First-principles data

At the DFT-r2SCAN level, Zr₇Na₂N₁₀ (No. 11) shows a theoretical band-gap energy of 0.93 eV. According to r2SCAN+U, Cu₂Sr₅O₈ (No. 139) has a ΔE_f of -2.30 eV/atom. According to r2SCAN+D4, NbO2Br (Pnma) has a mean atomic volume of 19.6 A^3/atom. According to DFT-r2SCAN, MnLuSi₂ (No. 12) (spin-restricted) has a theoretical density of 7.46 g/cm^3, a cohesive energy of the solid of 4.67 eV/atom and a Fermi-level density of states of 1.03 per eV per atom. According to evGW0, Rh₂SrO₄ (No. 62) has a theoretical band-gap energy of 2.19 eV. According to r2SCAN+U, CrCs₂O₄ (No. 62) (species: O2) has a reaction energy for O₂ evolution of 5.24 eV per molecule and a mass loss as O₂ in the first decomposition step of 3.5 %. According to DFT-HSE06, AlLaBaO₄ (No. 19) has a theoretical minimum direct band gap of 6.07 eV. According to r2SCAN+rVV10, SnHgCs₂Se₄ (No. 132) has a mean atomic volume of 32.6 A^3/atom. At the DFT-r2SCAN level, CrCo31Si15B (Pm) (remark: the magnetic order is undecided) shows a maximum local magnetic moment of 2.14 μ_B, a saturation magnetization of 0.63 T, a magnitude of the spin polarization at the Fermi level of 19 % and a ferromagnetic stabilization energy relative to the lowest competing magnetic order of 1.6 meV per magnetic atom. According to DFT-r2SCAN, PtZrGe (No. 187) has a mean atomic volume of 20.2 A^3/atom. In the lab, PtZrGe (Pnma) shows a volume of 16.91 Å³/atom (295 K, diffraction). At the DFT-r2SCAN level, In₄Ti₉C₆ (No. 194) shows a mean atomic volume of 14.0 A^3/atom. At the DFT-r2SCAN level, Ni₂Co₃Ge₃B (No. 193) shows a bulk modulus of 170 GPa. According to r2SCAN+rVV10, In₅Sc₄MgTe₁₀ (No. 12) has a shear modulus of 25 GPa and a Young's modulus E of 62 GPa. According to PBE0, Ir₂Sc₅O₁₂ (No. 12) has a theoretical band-gap energy of 1.49 eV. According to r2SCAN+rVV10, TaAg₃Te₂Se₂ (No. 216) has a bulk modulus of 23 GPa. At the r2SCAN+U+rVV10 level, Ga₂CuGe₄O₁₂ (No. 5) (remark: the magnetic order is undecided) shows a maximum local magnetic moment of 0.69 μ_B, a saturation magnetization of 0.05 T and a ferromagnetic stabilization energy relative to the lowest competing magnetic order of 0.0 meV per magnetic atom.